C2F6O3 (space group P-1, triclinic) (under an applied pressure of 4.5 GPa) was studied in r2SCAN+D3(BJ), where its calculated bandgap equals 5.53 eV.
TiN (space group P-6m2, hexagonal) was studied in HISS, where its volume per atom equals 9.6 Å³ per atom. Experiment gives TiN (Fm-3m) a volume of 9.51 Å³/atom (diffraction).